DFT results

With rSCAN, we obtain for gray selenium (remark: without LO-TO splitting) a highest zone-center phonon frequency of 242 cm⁻¹. Measurements on Se (P3121) find a highest zone-centre phonon of 237 cm⁻¹ (trigonal selenium, single crystal, A1, Raman).
Calculations on monoclinic Fe1 Ru1 Se4 (P2/m) with r²SCAN (remark: without LO-TO splitting) yield a highest zone-center phonon frequency of 299 cm⁻¹.
Calculations on CsCl-type ruthenium aluminide (+2% biaxial strain in the (111) plane, other dimensions held) with CHGNet 0.3.0 (machine-learned potential) (remark: without LO-TO splitting) yield a highest zone-center phonon frequency of 143 cm⁻¹.
Calculations on tetragonal zirconium oxide with GGA-PBE (remark: without LO-TO splitting) yield a highest zone-center phonon frequency of 620 cm⁻¹. Experimentally, it has a highest zone-centre phonon of 648 cm⁻¹ (tetragonal, powder, Raman spectroscopy).